Calculated properties

Compound & Symmetry & Case & Functional & Theoretical smallest direct gap [eV] & measured \\
\hline
LaAgOS(100) slab & P4/nmm & 4.1 Å thick & PBE+D3(BJ) & 1.445 & - \\
SrZnO2 & Pnma & (001) surface, 5.6 Å film & PBEsol & 2.295 & SrZnO2 (Pnma): band gap 3.95 eV (nanostructure, optical absorption edge) \\